compound  space group  functional  remark  result  experimental value
cubic As4Ca4Ti(111) slab  #218  r2SCAN meta-GGA  may be polar  surface energy σ 1.0 J/m^2  -
orthorhombic BaTe4Y2  #62  an optimally tuned hybrid (PBE-based, with a spin-orbit correction)  -  calculated Eg^dir − Eg (optimally tuned hybrid) 0.00 eV  -
rhombohedral FeLaO3  #167  r2SCAN+U  -  cell volume per atom 12 Å^3/atom  FeLaO3 (Pnma): volume 12.11 Å³/atom (diffraction)
orthorhombic Al2BiO5  #62  r2SCAN+rVV10  -  theoretical density 6.68 g/cm³; formation energy ΔEcp relative to the most competing phases 50 meV atom⁻¹; cohesive energy Ec 5.53 eV atom⁻¹  -
triclinic As2O6V  #1  r2SCAN+U  -  bulk modulus B 175 GPa  -
MgAg4Bi2  C2/m  r2SCAN+rVV10  -  formation energy ΔEcp relative to the most competing phases 27 meV atom⁻¹; DOS(EF) 0.26 per eV per atom  -
Y2AgNiO5  P3  r2SCAN+U  the magnetic order is undecided  total magnetic moment per atom 0.1 μB per atom  -
monoclinic Ga2O3Zr  #14  r2SCAN meta-GGA  -  formation energy -2.4 eV atom⁻¹  -